First-principles data

We ran LDA on a (010) slab of Si2GeN4 (P21/m) (5.9 Å thick) (remark: doubtful: it includes the strain energy of another functional's geometry) and found that its surface formation energy is 2.79 J m⁻². As measured, MgZnO2 (alloy, P63mc) has a band gap of 4.5 eV (film). When MgZnO2 (P4/mmm) is calculated with PBEsol, the calculated maximum bandgap in the neighbourhood of the Fermi energy is 1.562 eV and the calculated energy gap between occupied and unoccupied states is 1.562 eV. Experiment gives Fe2B (I4/mcm) an ordered moment of 1.9 μB (tetragonal CuAl2-type, for Fe). We ran PBEsol on Fe2B (I4/mcm) and found that its average DOS within approximately ±0.4 eV of the Fermi level is 0.865 states/eV per atom, its spin polarization near the Fermi level is -6.25 % and its highest spin moment of any atom is 1.655 Bohr magnetons. When Al4B4As5PSb2 (P1) is calculated with PBEsol, the ρ is 4.446 g/cm3, the mean distance to the closest neighbouring atom is 2.188 Å, the a-axis length is 6.493 Å, the lattice constant b is 7.247 Å, the c-axis lattice parameter is 7.626 Å and the mean nearest-neighbor distance dNN(As) is 2.111 Å. When a (100) slab of CaMn2Pb2 (I4/mmm) (6.8 Å thick) is calculated with PBE (remark: not the ground state), the mean distance to the closest neighbouring atom is 2.768 Å, the extent of the slab's atomic coordinates along the surface normal is 4.941 Å and the shortest interatomic distance d_min is 2.642 Å. When a two-dimensional crystal of Sn3SSe5 is calculated with PBE+D3(BJ) (remark: doubtful), the IP is 5.92 eV. We ran vdW-DF on the (001) surface of clinopyroxene MgGeO3 (C2/c) (10.3 Å film) and found that its E_vac − E_CBM is 4.51 eV. When a neutral vacant copper site (Va_Cu) (next to 4 As, 4 Co and 1 Sb) in Cu2Co2AsSb (P4mm) (cell size N_atoms = 24) is calculated with PBE (remark: doubtful), the total spin moment per cell is 1.062 Bohr magnetons.